Calculated properties

monoclinic AsBi2GaIn2 (Cm), cell parameters taken from In2GaAsSb2 / r2SCAN meta-GGA / density of states within about 0.2 eV of the Fermi energy: 0.363 states/eV per atom
SrCaMgP2 (Cmc21) / optB88-vdW / ΔEf: -1.3 eV per atom
monoclinic O7Si2SrZr (C2), -1% isotropic strain within the (001) plane / r2SCAN meta-GGA / longest center-to-vertex distance in the Zr coordination polyhedron: 2.168 Å / strain perpendicular to the (001) plane: 1.034 %
tetragonal gallium phosphate (I-4) / PET-OMAD-S (machine-learned potential) / incompressibility: 24 GPa
Mg2Y2LuIn (P-3m1), -1.5% biaxial strain in the (0001) plane / BLYP / average volume per atom: 27 A^3/atom
trigonal Al3As2Sb (P3m1) / SCAN+rVV10 / average volume per atom: 25 A^3/atom
tetragonal Cu4Te4Zr (I-42m) / r2SCAN meta-GGA / hole conductivity effective mass (directional harmonic mean): 0.630 m_0
triclinic Hg3Mg2Se7Zn2 (P1) / HSE06 hybrid DFT / highest zone-center phonon frequency of the computed cell: 284.4 cm-1 / formation energy referenced to the R3 phases of Hg3Zn4Se7 and Hg3Mg4Se7: 2.166 meV atom⁻¹
orthorhombic CuRuZr4 (Cmmm) / HSE06 hybrid DFT / ΔEf: -0.3 eV per atom
orthorhombic Ba2CdO3 (Immm) / MACE-MPA-0 (machine-learned potential) / lowest ω_opt(Γ) (< 0 if imaginary): -114.3 cm-1
tetragonal HMgNa2Sb (P4/mmm) / SCAN / ΔEf: -0.4 eV per atom
rhombohedral Ga4SSeTe2 (R3m) / PET-MAD-S 1.6+D3(BJ) (machine-learned potential) / modulus of rigidity (Hill average): 19.25 GPa / E_Hill: 47.30 GPa / C11: 87.13 GPa / C12: 21.28 GPa / C13: 10.36 GPa / C33: 33.83 GPa
monoclinic AuGe2 (C2/c) / DFT (PBEsol) / average distance from each atom to its closest neighbor: 2.630 Å / cell length a: 7.481 Å / lattice parameter b: 7.363 Å / lattice constant c: 4.992 Å / β angle of the conventional unit cell: 127.4 ° / mean bond length between the Ge site and its 5 nearest neighbours: 2.705 Å
rhombohedral HfMgO6Y2 (R-3) / PET-OMAD-S+D3(BJ) (machine-learned potential) / average volume per atom: 12 A^3/atom
rhombohedral CPtV2 (R3m) / DFT-LDA / density of states within about 0.2 eV of the Fermi energy: 0.724 states/eV per atom / average band velocity magnitude at EF: 3.001 10⁵ m/s
orthorhombic Al5Cu (Pmmm), cell parameters taken from AgAl5 / DFT (PBEsol) / electron-phonon coupling constant λ: 0.584 / average distance an electron travels between collisions at room temperature: 11.00 nm
beta-Si3N4 (P63/m) / HSE06 hybrid DFT / average volume per atom: 10 A^3/atom; vs lab value: volume 10.40 Å³/atom (295 K, diffraction)
kesterite Cu2MgSe4Sn, [110], [001] shear strain component = +3% / r2SCAN meta-GGA / strain energy: 2.161 meV atom⁻¹ / shear component of the stress tensor: 0.960 GPa
tetragonal CoPdPt2 (P4/mmm) / PET-OMat-S (machine-learned potential) / modulus of rigidity (Hill average): 77.77 GPa / E_Hill: 205.4 GPa / C11: 347.8 GPa / C12: 96.15 GPa / C13: 144.8 GPa / C33: 256.1 GPa
MgZn3S3Te (P3m1) / DFT (PBEsol) / modulus of rigidity (Hill average): 23.03 GPa / E_Hill: 61.47 GPa / C11: 94.69 GPa / C12: 46.46 GPa / C13: 37.89 GPa / C33: 125.4 GPa
orthorhombic MoN3Sc (Ama2) / DFT (PBEsol) (remark: doubtful) / average ε∞: 10.17 / direction-averaged n(0): 3.189
monoclinic Mo5Sc (C2/m), +0.75% isotropic strain within the (001) plane / WC / average volume per atom: 16 A^3/atom
tetragonal AlSc2Zn (P4/mmm), +3% isotropic strain within the (110) plane / r2SCAN meta-GGA / computed band gap: 0.0 eV
cubic Al3As4In (P-43m), under 6 GPa / r2SCAN meta-GGA (remark: without LO-TO splitting) / maximum zone-center phonon frequency (no LO-TO splitting): 398 cm-1